Computed values

compound, space group, case, method, remark, calculated bandgap [eV], experiment
C20H8Cl4N2, "P21/c, no. 14", external pressure of 2 GPa, HISS, -, 0.9, -
beryllium mercury telluride (BeHg3Te4), "I-42m, no. 121", -, SCAN+rVV10, doubtful: the gap is so narrow that the bands may be crossed or inverted, 0.1, -
ScV2, P6/mmm, "+3% biaxial strain in the (0001) plane, other dimensions held", DFT-LDA, -, 0.0, -
Sc5AgSeS7, "R3m, no. 160", -, r²SCAN, -, 1.7, -
HfO2, Pca21, -, mBJ, -, 6.1, "HfO2 (phase not stated): band gap = 5.6 eV (approximate, gate dielectric)"
cesium copper bromide (CsCuBr3), "I4/mmm, no. 139", +2.4% uniaxial deformation along [001], HSE, -, 0.7, "unstrained CsCuBr3 (orthorhombic, face-sharing octahedral dimers, C2221): band gap = 1.8 eV (powder, 300 K, diffuse reflectance UV-Vis)"
Zr3TaIn2C2, P3m1, -, vdW-DF3-opt1, -, 0.0, -
C4H12Br4FeP, "F-43m, no. 216", "biaxial ε_∥ = -1%, (001) plane", DSH, -, 5.9, -
intermetallic PdPt4, "C2/m, no. 12", -, HSE, -, 0.0, -
H4CoO2Br2, C2/m, -, M08-SO, "doubtful: the cells may differ in a second way, such as a distortion that only some of them made, so their differences needn't come from the stated change", 6.8, -
Pb5ZnS3Te3, "P3m1, no. 156", constrained to the Pb5CdS3Te3 lattice, GW (G0W0 from r2SCAN), -, 1.0, -
cesium yttrium scandium selenide (Cs2YScSe4), "P-3m1, no. 164", -, HSE, -, 2.5, -